Calculated properties

compound  symmetry  system  method  remark  result  experiment
rutile-type RuO2  -  at 1.5 GPa  PBEsol  -  a-axis length 4.456 Å; unit-cell edge length c 3.089 Å; ρ 7.204 g/cm^3; average nearest-neighbor distance 1.929 Å; minimum distance from O to its nearest neighbors 1.929 Å; largest O–ligand distance in the first coordination shell 1.970 Å  RuO2 (tetragonal, P42/mnm) at ambient pressure: a = 4.51, c = 3.11 Å, density = 6.97 g/cm³ (298 K)
ordered Ga0.5Al0.5N  R3m  +0.8% biaxial strain in the (0001) plane  PBEsol  -  a-axis length 3.166 Å; unit-cell edge length c 15.33 Å; ρ 4.671 g/cm^3; average nearest-neighbor distance 1.912 Å; minimum distance from Al to its nearest neighbors 1.891 Å; largest Al–ligand distance in the first coordination shell 1.920 Å  -
4H-Ag  P63/mmc  at 5 GPa  PBEsol  -  a-axis length 2.835 Å; unit-cell edge length c 9.232 Å; ρ 11.15 g/cm^3; average nearest-neighbor distance 2.829 Å; minimum distance from Ag to its nearest neighbors 2.829 Å; largest Ag–ligand distance in the first coordination shell 2.835 Å  Ag (P63/mmc) at ambient pressure: a = 2.886, c = 10 Å (diffraction); Ag (cubic close-packed, Fm-3m) at ambient pressure: density = 10.5 g/cm³
ordered Hf0.75Zr0.25N  P4/mmm  -  PBEsol  -  a-axis length 3.191 Å; unit-cell edge length c 9.017 Å; ρ 12.35 g/cm^3; average nearest-neighbor distance 2.242 Å  -
B2 LaCd  -  -  PBEsol  -  a-axis length 3.860 Å; ρ 7.259 g/cm^3; average nearest-neighbor distance 3.342 Å; minimum distance from La to its nearest neighbors 3.342 Å; largest La–ligand distance in the first coordination shell 3.342 Å  a = 3.908 Å (cubic)
half-Heusler NbRuSb  -  -  PBEsol  -  a-axis length 6.122 Å; ρ 9.140 g/cm^3; average nearest-neighbor distance 2.651 Å; Ru–neighbour distance averaged over the 8 closest atoms 2.651 Å  a = 6.137 Å (experimental value quoted from Evers et al.)
rock-salt BaSe  Fm-3m  -3% uniaxial strain along [111]  PBEsol  -  a-axis length 6.545 Å; ρ 5.129 g/cm^3; average nearest-neighbor distance 3.273 Å; minimum distance from Ba to its nearest neighbors 3.273 Å; largest Ba–ligand distance in the first coordination shell 3.273 Å; mean transverse normal strain 1.014 %  unstrained BaSe (Fm-3m): a = 6.59 Å (powder, X-ray diffraction); unstrained BaSe (cubic, Fm-3m): density = 5.02 g/cm³ (298 K)
rhombohedral Sb  R-3m  +1% biaxial strain in the (0001) plane  PBEsol  -  a-axis length 4.363 Å; unit-cell edge length c 10.95 Å; ρ 6.720 g/cm^3; average nearest-neighbor distance 2.938 Å; minimum distance from Sb to its nearest neighbors 2.938 Å; largest Sb–ligand distance in the first coordination shell 2.938 Å  unstrained Sb (A7, R-3m): a = 4.307, c = 11.273 Å (299 K); unstrained Sb (R-3m): density = 6691 kg/m³ (293 K)
SnSi5  I-4m2  -  r2SCAN  -  a-axis length 3.970 Å; unit-cell edge length c 16.94 Å; ρ 3.223 g/cm^3; average nearest-neighbor distance 2.408 Å; minimum distance from Si to its nearest neighbors 2.377 Å; largest Si–ligand distance in the first coordination shell 2.549 Å  -
BaAuSb  P63/mmc  -  PBEsol  -  a-axis length 4.749 Å; unit-cell edge length c 9.220 Å; ρ 8.413 g/cm^3; average nearest-neighbor distance 3.022 Å  a = 4.746, c = 9.307 Å (293 K, diffraction)
NiSi3P4  I-42m  -1% biaxial strain in the (001) plane  PBEsol  -  a-axis length 5.111 Å; unit-cell edge length c 10.45 Å; ρ 3.245 g/cm^3; average nearest-neighbor distance 2.184 Å; minimum distance from P to its nearest neighbors 2.136 Å; largest P–ligand distance in the first coordination shell 2.271 Å  unstrained NiSi3P4 (I-42m): a = 5.16, c = 10.35 Å (diffraction)
AlBN2  P-4m2  -  PBEsol  -  a-axis length 2.796 Å; unit-cell edge length c 4.128 Å; ρ 3.386 g/cm^3; average nearest-neighbor distance 1.693 Å  -
ordered Sc0.5In0.5N  P-4m2  +1.2% uniaxial strain along [001]  PBEsol  -  a-axis length 3.477 Å; unit-cell edge length c 4.893 Å; ρ 5.271 g/cm^3; average nearest-neighbor distance 2.108 Å; minimum distance from N to its nearest neighbors 2.090 Å; largest N–ligand distance in the first coordination shell 2.163 Å  -
YGa2  P6/mmm  at 2 GPa  r2SCAN  -  a-axis length 4.147 Å; unit-cell edge length c 4.095 Å; ρ 6.216 g/cm^3; average nearest-neighbor distance 2.647 Å; minimum distance from Ga to its nearest neighbors 2.395 Å; largest Ga–ligand distance in the first coordination shell 2.395 Å  YGa2 (P6/mmm) at ambient pressure: a = 4.197, c = 4.094 Å (polycrystal, powder X-ray diffraction)
Pb2SnS2Se  I4/mmm  +0.75% biaxial strain in the (001) plane  PBEsol  -  a-axis length 4.210 Å; unit-cell edge length c 17.72 Å; ρ 7.152 g/cm^3; average nearest-neighbor distance 2.927 Å; minimum distance from S to its nearest neighbors 2.887 Å; largest S–ligand distance in the first coordination shell 2.979 Å  -
hcp Li  P63/mmc  -3% uniaxial strain along [0001]  PBEsol  doubtful: the k-mesh, or the interpolation on it, may be too coarse  a-axis length 3.060 Å; unit-cell edge length c 4.925 Å; average nearest-neighbor distance 3.031 Å; minimum distance from Li to its nearest neighbors 3.031 Å; largest Li–ligand distance in the first coordination shell 3.060 Å; mean transverse normal strain 0.896 %  unstrained Li (alpha, hcp (Mg type), P63/mmc): a = 3.111 Å (below 72 K)
cubic TaC  -  at 8 GPa  PBEsol  -  a-axis length 4.407 Å; ρ 14.97 g/cm^3; average nearest-neighbor distance 2.204 Å; minimum distance from C to its nearest neighbors 2.204 Å; largest C–ligand distance in the first coordination shell 2.204 Å; ΔV/V_0 -2.200 %  TaC (face-centred cubic, Fm-3m) at ambient pressure: a = 4.455 Å; TaC (fcc, Fm-3m) at ambient pressure: density = 14.5 g/cm³
3R-AgInO2  -  at 16 GPa  PBEsol  -  a-axis length 3.121 Å; unit-cell edge length c 18.63 Å; ρ 8.076 g/cm^3; average nearest-neighbor distance 2.033 Å; minimum distance from O to its nearest neighbors 2.008 Å; largest O–ligand distance in the first coordination shell 2.109 Å  AgInO2 (3-layer polytype, R-3m) at ambient pressure: a = 3.276, c = 18.875 Å (powder X-ray diffraction)
ordered In0.5Al0.5P  P3m1  -0.8% biaxial strain in the (0001) plane  PBEsol  -  a-axis length 3.967 Å; unit-cell edge length c 6.615 Å; ρ 3.752 g/cm^3; average nearest-neighbor distance 2.405 Å; minimum distance from In to its nearest neighbors 2.490 Å; largest In–ligand distance in the first coordination shell 2.545 Å  -
zinc-blende AlSb  -  +1.5% uniaxial strain along [111]  PBEsol  -  a-axis length 6.173 Å; ρ 4.201 g/cm^3; average nearest-neighbor distance 2.669 Å; minimum distance from Sb to its nearest neighbors 2.669 Å; largest Sb–ligand distance in the first coordination shell 2.686 Å; mean transverse normal strain -0.329 %  unstrained AlSb (F-43m): density = 4218 kg/m³ (298 K); unstrained AlSb (zincblende, F-43m): a = 6.138 Å (300 K)
CdCl2-type CdBr2  -  -  rev-vdW-DF2  -  a-axis length 4.008 Å; unit-cell edge length c 18.85 Å; ρ 5.172 g/cm^3; average nearest-neighbor distance 2.802 Å; minimum distance from Cd to its nearest neighbors 2.802 Å; largest Cd–ligand distance in the first coordination shell 2.802 Å  a = 3.95 Å, density = 5.19 g/cm³ (298 K)
In  I4/mmm  -  PBEsol  doubtful: the cell's symmetry or starting geometry may have kept it from a lower structure  a-axis length 3.376 Å; unit-cell edge length c 4.491 Å; average nearest-neighbor distance 3.277 Å; minimum distance from In to its nearest neighbors 3.277 Å; largest In–ligand distance in the first coordination shell 3.376 Å  a = 3.25, c = 4.95 Å (tetragonal, 298 K)
MgZnSe2  P3m1  -0.5% biaxial strain in the (0001) plane  PBEsol  -  a-axis length 4.061 Å; unit-cell edge length c 6.733 Å; ρ 4.277 g/cm^3; average nearest-neighbor distance 2.468 Å; minimum distance from Mg to its nearest neighbors 2.522 Å; largest Mg–ligand distance in the first coordination shell 2.580 Å  -
Li2SiO3  Cmc21  -  PBEsol  -  a-axis length 9.391 Å; lattice constant b 5.383 Å; unit-cell edge length c 4.666 Å; ρ 2.534 g/cm^3; average nearest-neighbor distance 1.726 Å  a = 9.36, b = 5.395, c = 4.675 Å (diffraction, on the paper's own axes), density = 2.52 g/cm³ (298 K)